formula; space group; expt.; method; result
delta-YH2; Fm-3m; -; r²SCAN; crystal cohesive energy 3.73 eV/atom
orthorhombic I; -; volume 41.15 Å³/atom (100 K, diffraction); vdW-DF-cx; volume per atom 38.8 Å³/atom
hexagonal CdSe; -; formation enthalpy -136 kJ/mol (α (hexagonal), 298 K); vdW-DF3-opt2; formation energy from the elements -0.56 eV/atom
cubic BaF2; Fm-3m; electronic permittivity 2.1; RPBE; electronic dielectric constant 2.27